Simulation summary

A two-dimensional (2D) nanosheet of Pb6SnGeI16 was studied in HSE, where its conduction band minimum below the vacuum level equals 3.57 eV.
A (10-10) slab of Hf3As2S3 (P-62m) (d_slab = 18.5 Å) was studied in GGA-PBEsol, where its surface energy σ equals 1.57 J/m².
A neutral Mo-site vacancy in WMoS2Te2 (P-6m2) (24-atom cell, μi = μi(pure element)) was studied in MACE-MPA-0 (machine-learned potential) (remark: doubtful: it includes the strain energy of another functional's geometry), where its formation energy E_f equals 1.85 eV.
A two-dimensional (2D) nanosheet of Hf2TaS2Se4 (Cm) (2L) was studied in LDA, where its DOS near EF (about ±0.2 eV) equals 0.315 states/eV per atom.
GeSi2O6 (C222) was studied in GGA-PBEsol, where its enthalpy of formation equals -2.46 eV/atom.
A neutral Co vacancy in IrCoAl2 (P4/mmm) (32-atom cell, from the pure elements) was studied in GGA-PBEsol, where its formation energy E_f equals 1.12 eV.
A neutral S-on-Se antisite in ZrSSe (P3m1) (27-atom cell, μi = μi(pure element)) was studied in LDA (remark: doubtful: it includes the strain energy of another functional's geometry), where its formation energy E_f equals -0.48 eV.
A (10-10) slab of HfTi2N3 (P-3m1) (d_slab = 5.3 Å) was studied in SCAN (remark: doubtful: it includes the strain energy of another functional's geometry), where its surface energy σ equals 2.82 J/m².
TiCu (Amm2) was studied in GGA-PBE, where its enthalpy of formation equals 0.03 eV/atom. Experimentally, TiCu (P4/nmm) has a formation enthalpy of -22.2 kJ/mol (powder, calorimetry).
Within GGA-PBE, Ge replacing As (next to 4 Ga) in Ga2AlNAs2 (Imm2) (1-in-10 replacement) is found to have a substitution energy E_sub of 1.05 eV.
A neutral Cd-site vacancy in rock-salt CdO (periodic cell with 32 atoms) was studied in r²SCAN (remark: doubtful), where its DOS near EF (about ±0.4 eV) equals 0.326 states/eV per atom.
Within GGA-PBEsol, TiGe3O8 (P2) is found to have a highest phonon frequency at q = 0 for the cell used in the calculation of 781.4 cm^-1 and a mixing enthalpy with respect to Pbcn GeO2 and Pbcn TiO2 of 10.50 meV atom⁻¹.